Sr2RuMnO6 [P4/mcc] | DFT-HSE06 | maximum local spin moment: 3.250 μ_B
CuSnO2 [C2/m], biaxially strained by -4.5% in the (010) plane | HSE12 | maximum local spin moment: 0.734 μ_B
CsOsF6 [R-3m] | mTASK | maximum local spin moment: 2.526 μ_B
NiZn3Mn8O16 [P-4m2] | DFT-r2SCAN | maximum local spin moment: 3.730 μ_B
Co2P2O7 [C2/m], spins 120° spiral | DFT-PBEsol | maximum local spin moment: 2.604 μ_B | ΔE with respect to the parallel-spin start: -5.606 meV per Co atom
Fe2Te3 [R-3] | PBEsol+SOC | maximum local spin moment: 2.082 μ_B | maximum absolute m_orb over all atomic sites: 0.088 μ_B
CrMn2I6 [C2/m], biaxially strained by -0.5% in the (001) plane | BEEF-vdW | maximum local spin moment: 4.417 μ_B | energy difference ΔE with respect to the unstrained lattice: 0.390 meV/atom | direction-averaged in-plane stress σ_ip (positive for tension): -0.257 GPa
LaV4Cu3O12 [C2/m] | PBE+U | maximum local spin moment: 1.330 μ_B
Sc3TiO [Pm-3m], in the unit cell of Sc3SnO | MGGAC (remark: doubtful: differences from other cells or methods may come from unequal k-meshes, smearings or other settings) | maximum local spin moment: 1.364 μ_B
Ca3NiMnO6 [R-3c], biaxially strained by -3.6% in the (11-20) plane | DFT-HSE06 (remark: not the ground state) | maximum local spin moment: 2.859 μ_B | median energy of optical transitions: 9.736 eV [measured: unstrained Ca3NiMnO6 (R-3c): ordered moment 2.2 μB (for Mn, neutron powder diffraction)]
Au2Cu2O3 [I41/amd], on the lattice of Ag2Cu2O3 | DFT-HSE06 (remark: doubtful) | maximum local spin moment: 0.704 μ_B
Cs2MnCl5Br [I4mm], all spins aligned parallel | PBEsol+U | maximum local spin moment: 3.089 μ_B
VAu2 [Cmcm] | DFT-HSE06 | maximum local spin moment: 2.420 μ_B
Mn4Hg2S5Se [P3m1] | HSEsol | maximum local spin moment: 4.539 μ_B
ScNiSb [F-43m], in the unit cell of LuNiSb | DFT-PBEsol | maximum local spin moment: 0.000 μ_B | ν_H: 0.204 | polycrystalline longitudinal elastic wave velocity v_l: 5.071 km/s | transverse wave speed c_T in a polycrystalline solid: 3.093 km/s | Debye temperature from elastic constants: 377.1 K
Cu2Cr3SbSe8 [R-3m], uud state | DFT-PBEsol | maximum local spin moment: 2.710 μ_B | E − E(FM start): 47.08 meV per Cr atom | mean density of states in a window of roughly ±0.4 eV centred on E_F: 0.347 states/eV per atom | spin polarisation of the electronic states near the Fermi level: 10.13 %
La2NiSnO6 [P4/mmm] | DFT-r2SCAN | maximum local spin moment: 1.674 μ_B
C6H16CoN10O8 [P-1], +2.4% biaxial strain in the (001) plane | r2SCAN+D3(BJ) | maximum local spin moment: 2.677 μ_B
LiCrO2 [C2/m] | LDA+U | maximum local spin moment: 2.784 μ_B [measured: LiCrO2 (R-3m): ordered moment 2.68 μB (for Cr, give or take 0.13)]
Cr4ZrSe8 [P-3m1] | DFT-HSE06 | maximum local spin moment: 3.066 μ_B
Fe7Sn7F34 [C2/m] | r2SCAN+rVV10 (remark: not the ground state) | maximum local spin moment: 4.096 μ_B
CuGe2O5 [P-1] | PBEsol+SOC | maximum local spin moment: 0.614 μ_B | maximum absolute m_orb over all atomic sites: 0.110 μ_B
UNiGa5 [P4/mmm] | DFT-HSE06 (remark: not the ground state; doubtful) | maximum local spin moment: 1.932 μ_B
HfMnIrGe [F-43m], in the unit cell of TiMnIrGe | DFT-r2SCAN | maximum local spin moment: 0.000 μ_B | ν_H: 0.325 | polycrystalline longitudinal elastic wave velocity v_l: 5.709 km/s | transverse wave speed c_T in a polycrystalline solid: 2.906 km/s | Debye temperature from elastic constants: 409.3 K
Ca2CrO3Br [P4/nmm] | DFT (LDA) (remark: not the ground state) | maximum local spin moment: 2.267 μ_B
Ce2Cu2O2TeS [Imma] | DFT-HSE06 | maximum local spin moment: 0.964 μ_B
Ba2CoLiN [P4/mmm], in the unit cell of Ba2CoAgN | DFT-r2SCAN (remark: doubtful) | maximum local spin moment: 0.000 μ_B
Fe2As2N3Br3 [P1], in the unit cell of Fe2P2N3Br3 | rVV10 | maximum local spin moment: 2.828 μ_B
RuAg2Cu3 [P3m1], -1.2% biaxial strain in the (0001) plane | DFT-r2SCAN (remark: doubtful) | maximum local spin moment: 1.019 μ_B
GdCdAsO [P4/nmm], in the unit cell of GdZnAsO | v2-sregTM | maximum local spin moment: 6.777 μ_B
CsTiI3 [P63/mmc] | HSE12 | maximum local spin moment: 1.635 μ_B
Cd3MnTe4 [R3m], spins alternating (10-10) planes | DFT (LDA) | maximum local spin moment: 4.347 μ_B